DFT results

Q: What does MACE-MPA-0 (machine-learned potential) give for Lu4Si3GeO14 [R-3m]?
A: The elastic constant C44 is 139.3 GPa, the Poisson's ratio (Hill average) is 0.271, the longitudinal speed of sound in a polycrystal is 6.796 km/s, the transverse speed of sound in a polycrystal is 3.810 km/s and the elastic Debye temperature is 582.5 K.

Q: What does r2SCAN+rVV10 give for TaMoSi3C5 [P3m1]?
A: The density of states within about 0.2 eV of the Fermi level is 0.298 states/eV per atom.

Task: estimate the PBE+U result for NaMnSnO4 [Cmcm].
Answer: net moment 0.6 μB/atom

Q: What does BEEF-vdW give for Mg2In2S3Te2 [P-3m1]?
A: The elastic constant C13 is 4.90 GPa, the elastic constant C33 is 22.69 GPa, the elastic constant C44 is 4.31 GPa and the Poisson's ratio (Hill average) is 0.297.

Task: estimate the v2-sregTM result for Ge3SnC4 [Pm].
Answer: density of states within about 0.2 eV of the Fermi level 0.254 states/eV per atom

Q: What does revTPSS give for LaAg2Pb2 [I4/mmm]?
A: The density of states within about 0.2 eV of the Fermi level is 0.287 states/eV per atom.

Q: What does OFR2 give for Sc3Ag2Cu [P-3m1]?
A: The theoretical band gap is 0.0 eV.

Task: estimate the r2SCAN meta-GGA result for Ta4ZrTe10 [R3m] (remark: doubtful: it includes the strain energy of another functional's geometry).
Answer: energy of formation -0.5 eV/atom

Task: estimate the SCAN0 result for Mg3Nb2Se8 [C2/m].
Answer: theoretical band gap 3.0 eV

As measured, C6HBr2N3O6 (C2) at ambient pressure has a volume of 14.61 Å³/atom (296 K, diffraction).
Task: estimate the r2SCAN+rVV10 result for C6HBr2N3O6 [C2] (at 4.5 GPa).
Answer: volume 12 Å³/atom

Task: estimate the rev-vdW-DF2 result for Pd2GeS6 [C2/m].
Answer: mean electron mass 0.73 m_e

Q: What does rSCAN give for Ga2B2As3Sb [P3m1]?
A: The volume is 19 Å³/atom.

Task: estimate the HSE06 hybrid DFT result for TaNi6Ga [P4/mmm] (remark: doubtful: it includes the strain energy of another functional's geometry).
Answer: energy of formation -0.3 eV/atom

Q: What does SCAN give for NaLi2AcP2 [P-3m1] (+1.6% uniaxial strain along [0001])?
A: The theoretical smallest direct gap is 1.533 eV.

Q: What does rSCAN give for BaBiO3 [Fm-3m] (remark: doubtful: it includes the strain energy of another functional's geometry)?
A: The energy of formation is -2.0 eV/atom.

As measured, unstrained CuNbO3 (C2/m) has a smallest direct gap of 2.09 eV (powder, diffuse reflectance).
Q: What does HSE06 hybrid DFT give for CuNbO3 [C2/m] (+3% uniaxial strain along [100])?
A: The theoretical smallest direct gap is 2.416 eV, the energy relative to the unstrained cell is 2.978 meV/atom and the uniaxial stress, positive in tension is 2.616 GPa.

Q: What does DFT-LDA give for Mn2V3AlS8 [R-3m]?
A: The net moment is 0.3 μB/atom.

Q: What does rMGGAC give for NbMnIn [P63/mmc]?
A: The net moment is 0.9 μB/atom.

Task: estimate the DFT-LDA result for CCl3F3Si [C2/m] (at 3 GPa).
Answer: theoretical band gap 5.9 eV

Q: What does DFT (PBEsol) give for Fe3Zn [Fm-3m]?
A: The density of states within about 0.2 eV of the Fermi level is 1.044 states/eV per atom, the mean Fermi velocity is 1.983 10⁵ m/s, the spin polarisation near the Fermi level is -59.23 % and the largest spin moment on one atom is 2.277 μB.

Task: estimate the vdW-DF-C09 result for CaLaZn [I4mm].
Answer: volume 29 Å³/atom

Task: estimate the DFT (PBEsol) result for Nb2MoS8 [C2/m].
Answer: energy of formation -0.4 eV/atom

Task: estimate the rVV10 result for C13H16Ru [P-1] (at 8 GPa).
Answer: theoretical smallest direct gap 3.002 eV

Task: estimate the r2SCAN meta-GGA result for Hg3HfSe2Br6 [P21/c].
Answer: volume 31 Å³/atom

Q: What does rigid-ion Morse (force field) give for BaSr2CaSn2Ti2O12 [R3m] (remark: without LO-TO splitting)?
A: The top optical phonon is 884 cm-1.

Task: estimate the r2SCAN meta-GGA result for K4NaLiB2P4 [Cm] (at 1 GPa).
Answer: lattice constant a 11.97 Å, lattice constant b 4.856 Å, lattice constant c 11.84 Å, density 1.850 g/cm³, mean distance to the nearest neighbour 2.368 Å and shortest distance from B to its first shell of neighbours 1.760 Å

Q: What does r2SCAN meta-GGA give for CoPd [R-3m] (at 10 GPa)?
A: The lattice constant a is 2.621 Å, the lattice constant c is 12.65 Å, the density is 10.95 g/cm³, the mean distance to the nearest neighbour is 2.595 Å and the mean distance from the Pd site to its 12 nearest neighbours is 2.608 Å.

Task: estimate the PET-OMat-S (machine-learned potential) result for LiAg2SbSe4 [P-42m].
Answer: elastic constant C44 3.56 GPa, Poisson's ratio (Hill average) 0.286, longitudinal speed of sound in a polycrystal 2.058 km/s, transverse speed of sound in a polycrystal 1.126 km/s and elastic Debye temperature 113.9 K

Q: What does DFT-LDA give for Co2Ga2Se5 [P-3m1] (remark: doubtful)?
A: The bulk modulus is 52 GPa.

Task: estimate the DFT (PBEsol) result for Ag5Se2Cl [C2/m] (+2.4% biaxial strain in the (001) plane) (remark: doubtful: it relaxed to a cell whose proportions differ from the given one's by over 8%).
Answer: hole mass (harmonic mean over directions) 0.595 m_e, energy relative to the unstrained cell 6.168 meV/atom and mean in-plane stress, positive in tension 2.066 GPa

Q: What does Stillinger-Weber (force field) give for Cd3Zn2Se3Te2 [Cm] (-0.75% uniaxial strain along [100])?
A: The energy relative to the unstrained cell is 0.379 meV/atom and the uniaxial stress, positive in tension is -0.580 GPa.

Task: estimate the DFT-LDA result for Ag2BiSbO4 [C2] (remark: doubtful: it relaxed to a cell whose proportions differ from the given one's by over 8%).
Answer: hole mass (harmonic mean over directions) 0.970 m_e